r2SCAN meta-GGA run on CaBi3 (space group Pm-3m) finished: energy of formation = -0.40 eV per atom
r2SCAN+rVV10 run on fluorite CdF2 (space group Fm-3m) finished: volume = 12.9 Å³ per atom [experiment: volume 13.03 Å³/atom (diffraction)]
r2SCAN meta-GGA run on Li4BeTeBr4 (space group P3m1) finished: energy of formation = -1.45 eV per atom
r2SCAN meta-GGA run on LiBaBi (space group P-62m) finished: net moment = 0.00 μB per atom
HSE06 hybrid DFT run on ScGaTe3 (space group P3m1) finished: theoretical band gap = 0.76 eV
r2SCAN meta-GGA run on ScCuSi (space group P-6m2) finished: density = 4.85 g/cm³, energy above competing phases = 41 meV/atom, cohesive energy = 4.85 eV/atom, states at Fermi level = 0.22 per eV per atom [experiment: ScCuSi (TiNiSi type, Pnma): density 4.81 g/cm³ (X-ray density, X-ray diffraction)]
HSE06 hybrid DFT run on filled skutterudite ThRu4P12 finished: energy of formation = -0.88 eV per atom
DFT (PBE) run on CsAcTe2 (space group R-3m) finished: density = 5.44 g/cm³, cohesive energy = 3.82 eV/atom